First-principles data

According to r2SCAN, La₂LuAlO₆ (R3̄) has a volume of 12.7 Å³ per atom.
According to r2SCAN, W3VSi2C6 (P3m1) has a volume of 11.8 Å³ per atom.
Experiment gives unstrained Ag2ZnSiO4 (Pc) a volume of 12.98 Å³/atom (diffraction). At the PET-MAD-S 1.6 (machine-learned potential) level, Ag₂ZnSiO₄ (Pc) (-1% uniaxial strain parallel to [001]) shows a volume of 13.0 Å³ per atom.
As measured, SiC (R3m) has a volume of 10.36 Å³/atom (diffraction). At the SCAN level, SiC (P42/mnm) shows a volume of 10.7 Å³ per atom.
According to BEEF-vdW, ScAuO2 (R-3m) has a volume of 14.4 Å³ per atom.
According to HISS, BaBiAs (P21/m) has a volume of 33.6 Å³ per atom.
At the LDA level, KNaCa2Br6 (R3) shows a volume of 30.7 Å³ per atom.
At the PBEsol level, Rb₂PbGeBr₆ (R3̄) (at a pressure of 3 GPa) shows a volume of 31.4 Å³ per atom.
At the PBEsol level, TiRhNiCu (Pmmm) shows a volume of 12.4 Å³ per atom.
According to r2SCAN+SOC, AlZn (Cm) has a volume of 15.3 Å³ per atom.
According to LDA, In₅PAs₄ (I4̄m2) (biaxial ε∥ = +1.2%, (001) plane) has a volume of 27.3 Å³ per atom.
According to MS1, CuAgGaBO₄ (I4̄) has a volume of 10.5 Å³ per atom.
At the PBEsol level, CuAuZnGeSe4 (I-4) shows a volume of 22.7 Å³ per atom.
At the r2SCAN+D3(BJ) level, SnS₂ (R3̄m) (+3% uniaxial strain parallel to [11̄00]) shows a volume of 23.3 Å³ per atom.
According to r2SCAN, MgBe₂Zn₂Se₅ (R3m) has a volume of 21.2 Å³ per atom.
At the r2SCAN+D3(BJ) level, BiInSb2S6 (R3m) shows a volume of 24.2 Å³ per atom.
At the MACE-MPA-0 (machine-learned potential) level, LaMnSbO₆ (P312) (biaxial ε∥ = -3%, (101̄0) plane) shows a volume of 13.0 Å³ per atom.
According to LDA, 2H-WTe₂ has a volume of 24.2 Å³ per atom.
At the LDA level, ScHfMo4 (F-43m) shows a volume of 17.1 Å³ per atom.
According to PBEsol, In₂AlAs₂Bi (Imm2) has a volume of 29.3 Å³ per atom.
According to r2SCAN+rVV10, PtSnSeS₂ (C2/m) (biaxial ε∥ = -2.25%, (010) plane) has a volume of 23.6 Å³ per atom.
According to MS1, KNa₂BN₂ (I4/mmm) has a volume of 15.3 Å³ per atom.
According to r2SCAN, PtPd3Mn4 (I4/mmm) (-3.6% uniaxial strain along [100]) has a volume of 14.7 Å³ per atom.
According to LDA, Sc3Au2Zn (P4/mmm) has a volume of 17.7 Å³ per atom.